Computed values

MACE-MPA-0 (machine-learned potential) run on VPd2Cu [Fmmm] finished: bulk modulus = 162 GPa
PBEsol run on In6P4SbAs [C222, orthorhombic] finished: bulk modulus = 59 GPa
HSE06 run on Ba2Mo2CO5 [P4/mmm, tetragonal] finished: bulk modulus = 188 GPa
r2SCAN run on Mg3Rh4Ga [P4/mmm, tetragonal] finished: bulk modulus = 144 GPa
PBEsol run on TiCo5 [F-43m, cubic] (remark: doubtful) finished: bulk modulus = 210 GPa
r2SCAN run on CdTaNi2 [P4/mmm, tetragonal] finished: bulk modulus = 145 GPa
MACE-MPA-0 (machine-learned potential) run on GaAlBi2 [Ama2] finished: bulk modulus = 46 GPa
HSE06 run on Nb2CrMn [Fm-3m, cubic] finished: bulk modulus = 228 GPa
PET-OMat-S (machine-learned potential) run on CaCePd2As2 [P-3m1, trigonal] finished: bulk modulus = 78 GPa
PET-OMat-S (machine-learned potential) run on HfTiIr2Co2Ga2 [P-4m2, tetragonal] finished: bulk modulus = 191 GPa
r2SCAN run on Zr8Ru3Zn [P4/mmm, tetragonal] finished: bulk modulus = 132 GPa
LDA run on rock-salt GaTe [Fm-3m] finished: bulk modulus = 61 GPa [experimental value: GaTe (C2/m): bulk modulus 30 GPa (lattice constants under pressure)]
r2SCAN run on Pd8Sn3 [C2/m, monoclinic] finished: bulk modulus = 159 GPa
MACE-MPA-0 (machine-learned potential) run on Nb2Ti3Mo4 [P-3m1] finished: bulk modulus = 181 GPa
MACE-MPA-0 (machine-learned potential) run on double perovskite Ba2CdOsO6 finished: bulk modulus = 114 GPa
PET-MAD-S 1.6 (machine-learned potential) run on AuSn [Pm-3m, cubic] finished: bulk modulus = 78 GPa
MACE-MPA-0 (machine-learned potential) run on TaNbRu2Ni4 [Pmm2, orthorhombic] finished: bulk modulus = 240 GPa
PET-OMat-S (machine-learned potential) run on InMn4NiSe8 [F-43m, cubic] finished: bulk modulus = 58 GPa
LDA run on PtTiGeSi [P4mm, tetragonal] finished: bulk modulus = 164 GPa
PET-OMAD-S (machine-learned potential) run on Y2Al3InN6 [P1, triclinic] finished: bulk modulus = 150 GPa
r2SCAN run on Ag6CdGe [P4/mmm, tetragonal] finished: bulk modulus = 96 GPa
PBEsol run on V5Mo4 [P-3m1, trigonal] finished: bulk modulus = 235 GPa
GFN1-xTB (tight binding) run on TaNb9 [P4/mmm, tetragonal] finished: bulk modulus = 109 GPa
r2SCAN+D3(BJ) run on ZrTeSe [P-3m1], on the lattice of PdTeSe finished: bulk modulus = 78 GPa
PBEsol run on TiCoCuZn [F-43m, cubic] finished: bulk modulus = 170 GPa
LDA run on BaCaTe2 [P4/mmm, tetragonal] finished: bulk modulus = 39 GPa
PET-MAD-S 1.6 (machine-learned potential) run on ZnSe finished: bulk modulus = 61 GPa [experimental value: bulk modulus 61.8 GPa]
r2SCAN run on Ag3Rh3Ir6Al4 [Cm, monoclinic] finished: bulk modulus = 218 GPa
SevenNet-0 (machine-learned potential) run on K2CdSn [Cmcm] finished: bulk modulus = 13 GPa
PET-OMat-S (machine-learned potential) run on Hf2PdNiSi4 [Pm] finished: bulk modulus = 135 GPa
MACE-MPA-0 (machine-learned potential) run on Hf2CrAg [P4/mmm, tetragonal] finished: bulk modulus = 103 GPa
PBEsol run on Ag3PSe4 [Pmn21, orthorhombic] finished: bulk modulus = 48 GPa